First-principles data

| formula | space group | case | method | remark | result | measured |
|---|---|---|---|---|---|---|
| NaRh3Mn2O8 | R3m, No. 160 | - | DFT (r2SCAN) | - | highest spin moment of any atom 4.420 μ_B | - |
| galena (lead monosulfide) | - | - | MS2 | - | bulk modulus K 59 GPa | bulk modulus 59.3 GPa (galena) |
| Pb3SeTe2 | P-6m2, No. 187 | - | DFT (LDA) | - | computed band gap 0.5 eV | - |
| VSnTe4 | P3m1, No. 156 | non-spin-polarized | DFT (r2SCAN) | - | electronic DOS in a window of about ±0.4 eV centered on the Fermi energy 0.848 states/eV per atom | - |
| WReSe4 | P2_1/m, No. 11 | external pressure of 6 GPa | PBE+D3(BJ) | - | electronic DOS in a window of about ±0.4 eV centered on the Fermi energy 0.311 states/eV per atom | - |
| MgCdIn4S8 | F-43m, No. 216 | - | HSE06@PBE | - | computed band gap 2.4 eV | - |
| sphalerite-type cadmium(II) telluride | - | external pressure of 2 GPa | DFT (LDA) | - | electron effective mass 0.06 mₑ | CdTe (F-43m) at ambient pressure: electron mass 0.11 m_e (298 K) |
| VRhO3 | R3c, No. 161 | - | DFT (r2SCAN) | - | computed E_CBM − E_VBM over the mesh k-points only (may exceed the true E_g, taken as 0 if below 0.1 eV) 0.43 eV | - |
| NdCr4Al8 | I4/mmm | - | DFT (PBE) | - | atomic volume 16 A^3/atom | - |
| Ga3AlAs4 | Amm2 | at 6 GPa | PET-OMat-S (machine-learned potential) | - | atomic volume 22 A^3/atom | - |
| HfTiO4 | P21/m | at 1.5 GPa | GLLB-SC | doubtful | direction-averaged hole mass m_h (harmonic mean) 1.646 mₑ | - |
| In3PAs2 | P3m1, No. 156 | - | AM05 | - | atomic volume 28 A^3/atom | - |
| OsNi2Si | Fm-3m, No. 225 | at the lattice parameters of MnNi2Si | SevenNet-l3i5 (machine-learned potential) | - | softest optical mode frequency at q = 0 (negative if unstable) -33.78 cm⁻¹ | - |
| TiWCo4 | F-43m, No. 216 | - | DFT (PBE) | - | formation energy -0.1 eV/atom | - |
| ScZnInO4 | R3m, No. 160 | - | DFT (LDA) | - | direction-averaged hole mass m_h (harmonic mean) 0.830 mₑ | - |
| antiperovskite Mn3GaC | Pm-3m | - | WC | - | magnetic moment 0.8 μB/atom | saturation moment per atom 0.6622 μB (powder, in a saturating field, 4.2 K, high-field magnetisation) |
| Ga2SbAs | P3m1, No. 156 | - | DFT (PBE) | - | lattice parameter along the a axis 4.227 Å; c-axis lattice parameter 6.966 Å; density ρ 5.179 g/cm³; mean nearest-neighbour distance 2.553 Å | - |
| Li2CdSrH6 | P4/mmm, No. 123 | - | PET-OMat-S (machine-learned potential) | without LO-TO splitting | highest-frequency Γ mode without LO–TO splitting 1513 cm⁻¹ | - |
| TaSi7C8 | P3m1, No. 156 | - | PET-OMat-S (machine-learned potential) | - | formation energy -0.2 eV/atom | - |
| NaNiFeAs2 | I-4m2, No. 119 | - | PET-OMat-S (machine-learned potential) | - | atomic volume 18 A^3/atom | - |
| Ba2PbTi3O9 | P-3m1 | - | MACE-MPA-0+D3(BJ) (machine-learned potential) | - | second-order elastic constant C44 96.29 GPa; Poisson's ratio (Voigt–Reuss–Hill average) 0.258; polycrystalline P-wave velocity 6.882 km/s; aggregate shear-wave velocity V_S 3.933 km/s; Θ_D (elastic) 557.8 K | - |
| cubic perovskite KMgF3 | Pm-3m | - | r²SCAN+D4 | - | atomic volume 12 A^3/atom | volume 12.67 Å³/atom (diffraction) |
| PtPdSi | I-4m2, No. 119 | - | PET-OMat-S (machine-learned potential) | doubtful | atomic volume 16 A^3/atom | - |
| Ti4Al2CO | P-3m1, No. 164 | - | TPSS | doubtful: it includes the strain energy of another functional's geometry | formation energy -1.2 eV/atom | - |